formula & symmetry & theory & atomic volume [A^3/atom] & experimental value \\
\hline
paraelectric TaLiO$_3$ & - & PBE & 10.9 & TaLiO3 (R3c): volume 10.57 Å³/atom (293 K, diffraction) \\
TaTiSi4 & F222 & PBEsol & 14.1 & - \\
pyrite-type PtAs$_2$ & - & PET-OMat-S (machine-learned potential) & 18.6 & volume 17.71 Å³/atom (diffraction) \\
NaLiNb2O6 & R3 & PET-OMat-S (machine-learned potential) & 12.0 & - \\
rock-salt AlAs & - & rSCAN & 18.2 & AlAs (F-43m): volume 22.67 Å³/atom (diffraction) \\
Rh3Se8 & R-3 & PET-OMAD-S (machine-learned potential) & 19.0 & volume 19.54 Å³/atom (diffraction) \\
TiGeSi & C2/c & LDA & 14.3 & - \\
Mg$_3$Cs$_3$Br$_5$Cl$_4$ & P$\bar{1}$ & SevenNet-0 (machine-learned potential) & 31.5 & - \\
diamond-cubic Ge & Fd-3m & GFN1-xTB (tight binding) & 24.4 & volume 22.64 Å³/atom (298 K, diffraction) \\
IrO2 & P42/mnm & PBE & 10.8 & volume 10.68 Å³/atom (diffraction) \\
Zn$_2$PBr & P3m1 & LDA & 22.2 & - \\
ordered In$_{0.8}$Ga$_{0.2}$Bi & I$\bar{4}$m2 & PBE & 38.9 & - \\
Zn2SnO4 & Pbam & rigid-ion Morse (force field) & 11.4 & - \\
VTaN$_2$ & P31m & PBE & 10.5 & - \\
D023 Al$_3$Zr & I4/mmm & EAM (force field) & 18.5 & volume 17.26 Å³/atom (diffraction) \\
CuAu-ordered GaAlAs2 & P-4m2 & GFN1-xTB (tight binding) & 22.8 & - \\
α-quartz GeO2 & P3221 & PBE & 14.2 & volume 13.54 Å³/atom (298 K, diffraction) \\
InN & F$\bar{4}$3m & PBEsol & 15.4 & InN (P63mc): volume 15.39 Å³/atom (diffraction) \\
beta-tin-type InSb & - & r2SCAN & 27.6 & InSb (F-43m): volume 33.85 Å³/atom (diffraction) \\
Al4As3P & P-43m & rev-vdW-DF2 & 22.8 & - \\
RuRh & R-3m & PBEsol & 13.4 & - \\
Mo$_2$Ti & P2$_1$/m & PET-OMat-S (machine-learned potential) & 15.9 & - \\
theta-Al$_2$O$_3$ & - & rigid-ion Morse (force field) & 8.9 & volume 9.37 Å³/atom (diffraction) \\
FeMo3 & Fm-3m & PBEsol & 14.3 & - \\